SCAN run on orthorhombic Hf2ZrNbO8 [No. 38] (remark: doubtful) finished: DOS near EF (about ±0.4 eV) = 0.305 states/eV per atom
r2SCAN run on PtSn4 [Ccce], -1.5% uniaxial strain along [001] (remark: doubtful: the k-mesh, or the interpolation on it, may be too coarse) finished: E(ε) − E(0) = 1.648 meV atom⁻¹, uniaxial stress σ (positive in tension) = -1.435 GPa
PBEsol run on monoclinic Ga3AsP2O12 [No. 5], (001) in-plane biaxial strain of -0.8% (remark: doubtful) finished: orientationally averaged effective hole mass (harmonic average) = 3.447 m0
PBEsol run on monoclinic zirconium dioxide, -1% [010] uniaxial strain finished: a = 5.155 Å, cell parameter along the b axis = 5.163 Å, lattice parameter c = 5.327 Å, calculated density = 5.859 g/cc, mean nearest-neighbour distance = 2.077 Å, shortest center-to-vertex distance in the O coordination polyhedron = 2.043 Å; vs observed: ZrO2 (P21/c): a = 5.151, b = 5.212, c = 5.317 Å (high-resolution neutron powder diffraction, on the paper's own axes); unstrained ZrO2 (α, P21/c): density = 5.68 g/cm³
LDA run on LiCu2P2 [I4/mmm], +1.2% uniaxial strain along [001] finished: V/N = 14 Å^3/atom; vs observed: unstrained LiCu2P2 (I4/mmm): volume = 14.43 Å³/atom (diffraction)
PBE run on tetragonal Na2MnZnSb2 [No. 115], (001) in-plane biaxial strain of +1% finished: largest on-site spin moment = 3.821 μB, E(ε) − E(0) = 0.890 meV atom⁻¹, average in-plane stress (tensile positive) = 0.606 GPa
PBE run on hexagonal ZrWN2 [No. 187], +3% [0001] uniaxial strain finished: calculated Eg = 0.0 eV
r2SCAN run on Mn2TlO4 [Pnma] finished: net spin moment = 1.0 μB per atom
HSE06 run on rhombohedral GaAlO3 [No. 160], using the InAlO3 cell parameters finished: calculated minimum direct band gap = 3.222 eV; vs observed: GaAlO3 (alloy, R-3c): band gap = 6.45 eV (film, XPS energy-loss onset)
HSE06@PBE run on trigonal ordered In0.5Al0.5N [No. 156], -1.5% [0001] uniaxial strain finished: calculated minimum direct band gap = 1.387 eV; vs observed: In0.5Al0.5N (alloy, wurtzite, P63mc): optical gap = 2.56 eV (film, sputtered on sapphire, degenerate n-type 10^20-10^21 cm-3, Burstein-Moss shifted)
PBEsol run on hexagonal PdIrGe [No. 194], under 16 GPa finished: V/N = 13 Å^3/atom
LDA run on 1T-TaS2 [P-3m1] finished: V/N = 18 Å^3/atom; vs observed: TaS2 (Fmm2): volume = 35.06 Å³/atom (diffraction)
PBEsol run on orthorhombic Pb2HfTiO6 [No. 25], (100) in-plane biaxial strain of -1% finished: E(ε) − E(0) = 2.321 meV atom⁻¹, average in-plane stress (tensile positive) = -2.559 GPa
PW91 run on orthorhombic Ag6ZnSn [No. 25], under 5 GPa finished: DOS near EF (about ±0.2 eV) = 0.323 states/eV per atom
PW91 run on L12 Pd3Fe [No. 221] finished: V/N = 15 Å^3/atom
PBE run on SrAuSi3 [I4mm] finished: lowest zone-centre optic mode frequency (negative when imaginary) = 99.96 cm⁻¹